Simulation summary

Q: What does LDA give for Sb2Se2Te (R3m, #160)?
A: The V/N is 27.4 Å³ per atom.
Experimentally, it has a volume of 28.79 Å³/atom (diffraction).

Task: estimate the GGA-PBE result for Sn3Ge3N8 (P-6, #174) (biaxially strained by +2% in the (0001) plane).
Answer: V/N 15.2 Å³ per atom